SCAN predicts that Zn₄HgTe₅ [I-4m2, no. 119] (8 GPa) has a calculated bandgap energy of 1.29 eV. r²SCAN gives Cd₂CsRbAs₂ [P-3m1, no. 164] a calculated bandgap energy of 0.18 eV. HSE12s gives ZnAuPd [I4mm, no. 107] (under biaxial strain of +0.75% in the (001) plane) a calculated bandgap energy of 0.00 eV. r²SCAN gives ferrous pyrophosphate [C2/m, no. 12] (remark: doubtful: the run may have ended in a false, metastable or unconverged electronic or spin state) a calculated bandgap energy of 0.36 eV. GFN1-xTB (tight binding) gives SnSi₉ [Imm2, no. 44] a calculated bandgap energy of 0.15 eV. r²SCAN predicts that Cu2AlBS4 [I-4] (+0.8% biaxial strain in the (001) plane) has a calculated bandgap energy of 2.09 eV. Experimentally, In2BaO4 (monoclinic, P21/c) has a band gap of 2.8 eV (powder, diffuse reflectance). GGA-PBEsol gives In₂BaO₄ [P6₃22, no. 182] a calculated bandgap energy of 1.34 eV. r²SCAN+SOC predicts that Pb₂Hg₂MgS₅ [Imm2, no. 44] has a calculated bandgap energy of 0.96 eV. In experiments on unstrained BeO (wurtzite, P63mc), the band gap is 10.63 eV (77 K, direct). RS-DDH gives BeO [P42/mnm] (+2.4% biaxial strain in the (100) plane, other dimensions held) a calculated bandgap energy of 10.06 eV. r²SCANh predicts that cubic pyrochlore calcium pyrotantalate (5 GPa) has a calculated bandgap energy of 3.58 eV. r²SCAN gives Al₂In₄AsSb₅ [P3m1, no. 156] (under biaxial strain of +1% in the (0001) plane) (remark: doubtful: the gap is so narrow that the bands may be crossed or inverted) a calculated bandgap energy of 0.03 eV. GGA-PBEsol predicts that CdZn5Te6 [Pmm2] has a calculated bandgap energy of 1.06 eV. rev-vdW-DF2 predicts that Zr6C5 [C2/m] has a calculated bandgap energy of 0.00 eV. GGA-PBEsol gives Ir2Ni [P-3m1] (+2% uniaxial strain along [11-20], other dimensions held) a calculated bandgap energy of 0.00 eV. HSE predicts that ZnHfO3 [R-3] has a calculated bandgap energy of 5.75 eV. r²SCAN gives RuYSi [P4/nmm, no. 129] (at the lattice parameters of YFeSi) a calculated bandgap energy of 0.00 eV. Experimentally, In (I4/mmm) has a band gap of 0 eV (a metal, no gap). WC predicts that indium [R-3m, no. 166] has a calculated bandgap energy of 0.00 eV. HSE predicts that BiMgCa₂As [Cmc2₁, no. 36] has a calculated bandgap energy of 1.13 eV. AM05 predicts that ZrSnI₆ [R-3, no. 148] has a calculated bandgap energy of 1.04 eV. DFT-LDA predicts that V₄N₂PAs [P-6m2, no. 187] has a calculated bandgap energy of 0.00 eV. As measured, unstrained Zr2CS (211 MAX phase, hexagonal, P63/mmc) has a band gap of 0 eV (metallic, no gap). GGA-PBEsol predicts that zirconium carbosulfide MAX phase [P6₃/mmc, no. 194] (under biaxial strain of -3% in the (10-10) plane) has a calculated bandgap energy of 0.00 eV. HSE gives ScGa2AlN4 [P3m1] (-4.5% biaxial strain in the (0001) plane) a calculated bandgap energy of 3.49 eV. DFT-LDA predicts that AuAg [Pmma, no. 51] (at the lattice parameters of PdAu) has a calculated bandgap energy of 0.00 eV. DFT-LDA predicts that AlGaNAs [R3m, no. 160] (strained +2.4% in shear between [0001] and [11-20]) has a calculated bandgap energy of 0.00 eV. HISS predicts that WZr3Si3Ge [Pm] has a calculated bandgap energy of 0.00 eV. r²SCAN gives In₂S₂Se [Immm, no. 71] (at the lattice parameters of Sc₂S₂Se) a calculated bandgap energy of 0.70 eV. GGA-PBEsol predicts that K4Pd2S3O3 [Cm] has a calculated bandgap energy of 0.59 eV. HSE gives InPdRuCd [F-43m, no. 216] (at the lattice parameters of MgRuPdIn) a calculated bandgap energy of 0.00 eV. HSE gives Ag₂Te₂Se [C2/m, no. 12] a calculated bandgap energy of 0.00 eV. Experiment gives unstrained LuVO4 (I41/amd) a band gap of 3.87 eV (luminescence excitation spectra). r²SCAN predicts that scheelite-type lutetium orthovanadate (under biaxial strain of +1% in the (110) plane) has a calculated bandgap energy of 2.90 eV. As measured, In0.25Ga0.75As (alloy, F-43m) has a band gap of 1.18 eV (film, strained on GaAs, optical measurement). HISS predicts that Ga₃InAs₄ [Pmm2, no. 25] (+1% equibiaxial strain in (010), other strain components zero) has a calculated bandgap energy of 1.28 eV. r²SCAN gives GaAuAg₂F₆ [C2/m, no. 12] (remark: doubtful: two programs disagree under PBEsol) a calculated bandgap energy of 1.64 eV.